Hg3(PO4)Cl (P213): theory against experiment

Volume
- lab: 15.83 Å³/atom (diffraction)
- calculated, DFT-PBEsol: 16.12 Å³/atom
- calculated, DFT-r2SCAN: 16.16 Å³/atom
- calculated, SevenNet-0+D3(BJ) (machine-learned potential): 16.4 Å³/atom
- calculated, DFT-PBE: 15.9 Å³/atom

Lattice constant a
- lab: 8.291 Å (X-ray diffraction)
- calculated, DFT-PBEsol: 8.341 Å